GGA-PBEsol predicts that HfZr6TiN8 (space group P2/m) (+3% uniaxial strain along [010], other dimensions held) has an electronic density of states near the Fermi level (within about 0.4 eV) of 0.347 states/eV per atom, a strain energy E_s of 14.19 meV/atom and a uniaxial normal stress (compression negative) of 12.95 GPa. Stillinger-Weber (force field) gives rhombohedral Hg2SeTe (space group R3m, no. 160) (-2% uniaxial strain along [0001]) a strain energy E_s of 1.993 meV/atom and a uniaxial normal stress (compression negative) of -1.010 GPa. GGA-PBE gives CuFeSn2O6 (space group R3) (remark: without LO-TO splitting) a highest-frequency Γ mode without LO–TO splitting of 553 cm⁻¹. LDA predicts that open-framework elemental silicon (Si24) has a computed smallest direct gap of 0.474 eV. When it is measured, the smallest direct gap is 1.39 eV (powder, optical absorption edge). LDA predicts that cubic elemental iron (Fe) (space group Im-3m, no. 229) (+1.6% biaxial strain in the (001) plane) has a net magnetic moment μ of 2.00 Bohr magnetons per atom. In experiments on unstrained Fe (Im-3m), the saturation moment per atom is 2.219 μB (0 K). GGA-PBE predicts that Tl2Pb2CuO6 (space group I4/mmm) (on the lattice of Tl2Ba2CuO6) has an electronic density of states near the Fermi level (within about 0.4 eV) of 0.086 states/eV per atom. RPBE predicts that tetragonal RuHfSr2O6 (space group I4/m, no. 87) has an electronic density of states near the Fermi level (within about 0.2 eV) of 0.289 states/eV per atom, an electron spin polarization in an energy window around E_F of -99.25 % and a highest spin magnetic moment among all atomic sites of 1.372 μB. PET-OMat-S (machine-learned potential) gives rhombohedral Al2Ni4NbTi (space group R-3m, no. 166) a V/N of 13.1 Å³/atom. HSE06@PBE gives monoclinic Ge2SSe (space group P2_1/m, no. 11) (-1.5% uniaxial strain along [010]) a computed bandgap of 1.36 eV. Measurements on unstrained Ge2SSe (alloy, Pnma) find a band gap of 1.38 eV (polarised absorption and photoreflectance). GGA-PBE predicts that monoclinic Sn4Pb2SSe5 (space group Cm, no. 8) (-1% uniaxial strain along [001]) has a strain energy E_s of 0.253 meV/atom and a uniaxial normal stress (compression negative) of -0.287 GPa. LDA (VWN) gives hexagonal gallium monosulfide (GaS) (space group P6_3/mmc, no. 194) (remark: doubtful: it includes the strain energy of another functional's geometry) a relative energy vs. the R-3m polymorph of 231.1 meV/atom. PET-MAD-S 1.6 (machine-learned potential) predicts that rhombohedral Ga2Cs2Br3F3 (space group R3m, no. 160) (remark: without LO-TO splitting) has a highest-frequency Γ mode without LO–TO splitting of 523 cm⁻¹. MACE-MPA-0 (machine-learned potential) predicts that trigonal CuMgO2 (space group P3m1, no. 156) (remark: without LO-TO splitting) has a highest-frequency Γ mode without LO–TO splitting of 517 cm⁻¹. GGA-PBEsol predicts that monoclinic Al2GaP3 (space group Cc, no. 9) has a D_calc of 2.946 g cm⁻³, a mean NN distance of 2.362 Å, a unit-cell edge length a of 6.688 Å, a unit-cell edge length b of 11.58 Å, a c lattice constant of 6.687 Å and a conventional-cell β of 109.5 deg. r²SCAN predicts that ZrWS4 (space group Pc) (on the lattice of ZrWSe4) has a mean NN distance of 2.435 Å and a d_avg (S site to first-shell neighbours) of 2.812 Å. GGA-PBE predicts that orthorhombic perovskite barium metatitanate (+1.5% uniaxial strain along [100]) has a frequency of the lowest Γ-point optical mode (negative values denote imaginary frequencies) of -179.1 cm⁻¹, a mean electronic dielectric constant ε_∞ of 5.769 and a static refractive index n(0) averaged over directions of 2.402. When unstrained BaTiO3 (P4mm) is measured, the electronic permittivity is 5.76 (approximate, square of visible refractive index 2.4). When unstrained BaTiO3 (orthorhombic, Amm2) is measured, the refractive index is 2.395 (at 589 nm, least principal value).